Crystal & Symmetry & System & Method & Remark & Result & measured \\
\hline
NiVLaP$_{2}$ & I$\bar{4}$m2, tetragonal & substitutional Sr impurity at the La site, 1/5 substitution & r2SCAN+rVV10 & - & density of electronic states g(E) within roughly 0.4 eV on either side of the Fermi level 0.429 states/eV per atom; DOS spin polarization near E$_{F}$ 37.92 %; total spin moment per cell 8.902 μB; maximum local spin moment 1.480 μB & - \\
TiZnBaSe$_{4}$ & P4/nbm, tetragonal & - & r²SCAN & - & calculated minimum vertical band gap 2.328 eV & - \\
Al$_{4}$CuRu & P4/nbm, tetragonal & - & GGA-PBEsol & - & density of electronic states g(E) within roughly 0.4 eV on either side of the Fermi level 0.428 states/eV per atom & - \\
FeRhPd & P4/nmm & (100) surface, 4.0 Å film & r²SCAN & - & net magnetic moment μ 1.60 μB/atom & - \\
Sr2NiPoO6 & C2/m & N substituting for O (5-fold site), 1 in 18 & r²SCAN & - & energy of substitution 4.55 eV & - \\
Cu$_{10}$MoV & C2/m, monoclinic & - & DFT-LDA & doubtful: it includes the strain energy of another functional's geometry & formation energy 0.24 eV/atom & - \\
IrLa$_{2}$Ca & - & film with its surfaces parallel to the (11$\bar{2}$0) planes, ca. 8 Å thick, in the ordered crystal's own setting, outermost Ca sites occupied by Y & GGA-PBEsol & doubtful & density of electronic states g(E) within roughly 0.2 eV on either side of the Fermi level 1.418 states/eV per atom; maximum local spin moment 0.533 μB & - \\
Mg2HfGa5 & I4/mmm & (100) surface, 6.0 Å film & HISS & doubtful: it includes the strain energy of another functional's geometry & specific surface energy 1.06 J m⁻² & - \\
MoTi(010) & Pmmn, orthorhombic & d$_{slab}$ = 7.9 Å & HSE & doubtful: it includes the strain energy of another functional's geometry & specific surface energy 2.70 J m⁻² & - \\
GaTlO$_{2}$ & Ima2, orthorhombic & neutral Ar at an interstitial site, 32-site supercell & r2SCAN+rVV10 & - & calculated widest band gap in the vicinity of the Fermi level 2.194 eV; calculated energy gap between occupied and unoccupied states 2.194 eV & - \\
NaSr4Ta3O12 & Im-3m & - & HSE & - & formation energy -2.95 eV/atom & - \\
InGa2AlP4 & Pm & Hg substituting for In, 1 in 4 & HSE & - & energy of substitution 1.91 eV & - \\
BaSr4Ca4 & I4/mmm & La substituting for Sr, 1 in 12 & HSE & - & energy of substitution 0.49 eV & - \\
RhLaNP(100) & P4/nmm, tetragonal & d$_{slab}$ = 5.8 Å & r²SCAN & - & specific surface energy 1.48 J m⁻² & - \\
ordered Ga$_{0.625}$Al$_{0.375}$As$_{0.125}$Sb$_{0.875}$ & Pmm2, orthorhombic & substitutional Si impurity at the Al site (site 2 of 3), 1/6 substitution & HSE & - & calculated widest band gap in the vicinity of the Fermi level 0.812 eV; calculated energy gap between occupied and unoccupied states 0.000 eV & - \\
Ag2CrO2 & P-3m1 & (10-10) surface, 5.0 Å film & MS-B86bl & - & E$_{vac}$ − E$_{F}$ 4.49 eV & - \\
Al$_{4}$Ni$_{2}$IrRu(11$\bar{2}$0) & R$\bar{3}$m, rhombohedral & d$_{slab}$ = 10.4 Å & DFT-LDA & - & E$_{vac}$ − E$_{F}$ 4.91 eV & - \\
IrO2 & P42/mnm & (100) surface, 4.5 Å film & DFT-LDA & - & density of electronic states g(E) within roughly 0.2 eV on either side of the Fermi level 0.943 states/eV per atom & - \\
SrIr2B2 & Fddd & neutral Sr vacancy, 30-atom cell, from the pure elements & GGA-PBEsol & - & formation energy 3.55 eV & - \\
SnAg$_{8}$ & I4/mmm, tetragonal & - & SevenNet-l3i5 (machine-learned potential) & - & single-crystal elastic constant C44 16.65 GPa; largest normal-mode wavenumber at the simulation cell's Brillouin-zone center 130.5 cm-1; Poisson's ratio (Voigt–Reuss–Hill average) 0.419; isotropic aggregate V$_{P}$ 3.245 km s⁻¹; v$_{t}$ (polycrystal) 1.211 km s⁻¹; Debye temperature from elastic wave velocities 154.1 K & - \\
Tl$_{2}$MgSiSe$_{4}$(100) & I$\bar{4}$2m, tetragonal & d$_{slab}$ = 4.0 Å & LAK & doubtful: it includes the strain energy of another functional's geometry & specific surface energy 0.25 J m⁻² & - \\
TlRuOCl$_{4}$ & - & substitutional S impurity at the Cl site in a sheet, 1/16 substitution & GGA-PBEsol & - & energy of substitution 1.30 eV & - \\
Ni$_{2}$Hf$_{3}$Si$_{4}$ & C2/m, monoclinic & - & GGA-PBEsol & - & formation energy -0.85 eV/atom & - \\
Sc4TiIr5 & P4/mmm & (110) surface, 8.7 Å film & r²SCAN & - & specific surface energy 2.04 J m⁻² & - \\
TlPbRbBr$_{6}$(11$\bar{2}$0) & P312, trigonal & d$_{slab}$ = 7.5 Å & GGA-PBEsol & - & specific surface energy 0.07 J m⁻² & - \\
rock-salt ScS & Fm-3m & Ge substituting for Sc, 1 in 16 & r²SCAN & - & density of electronic states g(E) within roughly 0.4 eV on either side of the Fermi level 0.489 states/eV per atom & - \\
wolframite-type magnesium molybdate & - & substitutional Ag impurity at the Mo site, with 12.5% silver & GGA-PBEsol & - & total spin moment per cell 1 μB; maximum local spin moment 0.357 μB & - \\
GaPt$_{2}$Y & - & film with its surfaces parallel to the (10$\bar{1}$0) planes, ca. 11 Å thick, in the ordered crystal's own setting, outermost Pt sites occupied by Au & WC & - & E$_{vac}$ − E$_{F}$ 3.43 eV & - \\
NbTiCN & C2/m, monoclinic & - & GGA-PBEsol & - & density of electronic states g(E) within roughly 0.4 eV on either side of the Fermi level 0.376 states/eV per atom; Hill-averaged shear modulus G$_{H}$ 197.8 GPa; modulus of elasticity (Hill average) 487.3 GPa; Poisson's ratio (Voigt–Reuss–Hill average) 0.232; isotropic aggregate V$_{P}$ 9.144 km s⁻¹; v$_{t}$ (polycrystal) 5.402 km s⁻¹ & NbTiCN (alloy, Fm-3m): Young's modulus = 460 GPa (sound velocity), Poisson's ratio = 0.22 (sound velocity) \\
RbICl(100) & P$\bar{1}$, triclinic & d$_{slab}$ = 13.7 Å & r2SCAN+D3(BJ)-ATM & - & specific surface energy 0.23 J m⁻² & - \\
Ga$_{3}$Pd$_{2}$RhMg$_{3}$ & P$\bar{6}$2m, hexagonal & neutral missing Mg atom, 27-site supercell & MS0 & doubtful: the cells may differ in a second way, such as a distortion that only some of them made, so their differences needn't come from the stated change & density of electronic states g(E) within roughly 0.4 eV on either side of the Fermi level 0.367 states/eV per atom & - \\
PdNi3 & R-3m & (10-10) surface, 5.2 Å film & SOGGA & - & density of electronic states g(E) within roughly 0.2 eV on either side of the Fermi level 1.768 states/eV per atom; DOS spin polarization near E$_{F}$ -76.47 %; maximum local spin moment 0.832 μB & - \\